{"formula": "Ti2GeO6", "sg": "C222", "case": "ε_[100] = +2.4%, uniaxial", "xc": "GLLB-SC", "computed band gap [eV]": 6.29}
{"formula": "Pb2SSe", "sg": "Imma", "observed": "PbS0.5Se0.5 (alloy, Fm-3m): band gap 0.33 eV (300 K)", "xc": "PBEsol", "remark": "doubtful: the gap is so narrow that the bands may be crossed or inverted", "computed band gap [eV]": 0.07}
{"formula": "HfZrCrN3", "sg": "P3m1", "case": "+1.5% uniaxial deformation along [1-100], cell otherwise fixed", "xc": "HSE06", "computed band gap [eV]": 0.00}
{"formula": "MnO2", "sg": "P4_2nm", "case": "ε_biax = +3% in the (001) plane", "observed": "unstrained MnO2 (β): band gap 0.26 eV (thermal gap from intrinsic conduction, intrinsic conductivity vs temperature)", "xc": "PBE", "computed band gap [eV]": 0.42}